DFT results

We ran PBE+D3 on rock-salt CaSe [Fm-3m, cubic] and found that its calculated lowest direct bandgap is 2.957 eV. In the lab, it shows a smallest direct gap of 4.9 eV (at an unstated temperature).

We ran rVV10 on Cl₆MnPb [Pmma, orthorhombic] (keeping the PbTiCl₆ lattice) and found that its total magnetic moment per atom is 0.48 μB/atom.

When AlN [Fm-3m, cubic] (+1.6% (111) biaxial strain, out-of-plane dimension fixed) is calculated with MEAM (force field), the elastic strain energy is 9.432 meV atom⁻¹ and the mean in-plane stress σ∥ (positive = tensile) is 10.53 GPa.

We ran PBE+D3(BJ) on W3MoSe12 [P4] (at 1 GPa) and found that its cell volume per atom is 26.5 Å3/atom.

We ran SevenNet-l3i5 (machine-learned potential) on Al₂AsP [Ima2, orthorhombic] and found that its cell volume per atom is 22.0 Å3/atom.

When Ge₄IrNi₃ [P2₁/m, monoclinic] is calculated with MACE-MPA-0 (machine-learned potential), the cell volume per atom is 14.4 Å3/atom.

We ran DFT-LDA on CdSnO2 [P4mm] and found that its cell volume per atom is 16.2 Å3/atom.

We ran DFT-LDA on Sr2AsF [P4/mmm] (-2% biaxial strain in the (001) plane) and found that its elastic strain energy is 10.47 meV atom⁻¹ and its mean in-plane stress σ∥ (positive = tensile) is -3.553 GPa.

When GeN₂Sn [Ima2, orthorhombic] (+0.5% biaxial strain parallel to (001)) is calculated with HSE06@PBE, the calculated lowest direct bandgap is 2.038 eV.

We ran PET-OMat-S (machine-learned potential) on AlLu₂O₆Y [R32, rhombohedral] and found that its cell volume per atom is 13.5 Å3/atom.

We ran DFT (PBE) on Al₂Ba₃Si₂ [Immm, orthorhombic] (-1.5% biaxial strain parallel to (100)) and found that its D(E) averaged from about 0.2 eV below to about 0.2 eV above EF is 0.451 states/eV per atom, its elastic strain energy is 3.607 meV atom⁻¹ and its mean in-plane stress σ∥ (positive = tensile) is -1.278 GPa.

We ran PBE+D3(BJ) on AlGaO₃ [Cm, monoclinic] (+1% biaxial strain parallel to (001)) and found that its electron band mass is 0.31 mₑ.

We ran PET-OMAD-S (machine-learned potential) on hexagonal-diamond Ge and found that its cell volume per atom is 22.8 Å3/atom. When Ge (Fd-3m) is measured, the volume is 22.64 Å³/atom (298 K, diffraction).

We ran MACE-MPA-0 (machine-learned potential) on an isolated sheet of NbSe₂ (uniaxial strain of +1% in the sheet plane, transverse to the shortest primitive vector) (remark: without LO-TO splitting) and found that its highest phonon wavenumber at q = 0 (without LO–TO splitting) is 288 cm^-1.

We ran optB88-vdW on an isolated sheet of PbSe and found that its calculated energy band gap is 1.39 eV.

When zinc-blende GeSi (-0.8% biaxial strain parallel to (110)) is calculated with PET-MAD-S 1.6 (machine-learned potential) (remark: without LO-TO splitting), the highest phonon wavenumber at q = 0 (without LO–TO splitting) is 420 cm^-1. In the lab, Si0.5Ge0.5 (diamond-type random alloy, Fd-3m) shows a highest zone-centre phonon of 490 cm⁻¹ (film, 300 K, Raman scattering).

When VNbTe5 [Amm2] is calculated with DFT (PBEsol), the calculated energy band gap is 0.00 eV.

When Br₃K₄P₃ [Cm, monoclinic] is calculated with PBE+D4, the calculated energy band gap is 1.69 eV.

When CdHgSeTe [Pmm2, orthorhombic] (-4.5% biaxial strain parallel to (010)) is calculated with DFT-LDA, the cell volume per atom is 29.4 Å3/atom.

We ran PET-MAD-S 1.6 (machine-learned potential) on N₂ScY [R-3m, rhombohedral] and found that its cell volume per atom is 13.0 Å3/atom.

When LuRu₂Si₂ [I4/mmm, tetragonal] is calculated with SevenNet-0 (machine-learned potential) (remark: without LO-TO splitting), the highest phonon wavenumber at q = 0 (without LO–TO splitting) is 394 cm^-1.

When BaMnSb2 [I4/mmm] (-1.5% uniaxial strain along [001]) is calculated with DFT (PBEsol), the a-axis length is 4.406 angstrom, the lattice parameter c is 23.55 angstrom, the calculated density is 6.331 g/cm³, the average nearest-neighbor distance is 2.997 angstrom, the shortest Sb–neighbor distance in the first coordination shell is 2.682 angstrom and the largest Sb–ligand distance in the first coordination shell is 3.115 angstrom. As measured, unstrained BaMnSb2 (I4/mmm) has a = 4.53, c = 24.34 Å (diffraction).

We ran DFT (PBE) on Rb2NiTe2 [Immm] (+2% uniaxial strain along [010], other dimensions held) and found that its calculated energy band gap is 0.37 eV.

We ran DFT (PBE) on TiWC [P3m1] and found that its D(E) averaged from about 0.2 eV below to about 0.2 eV above EF is 0.327 states/eV per atom and its mean magnitude of the group velocity on the Fermi surface is 2.186 10⁵ m/s.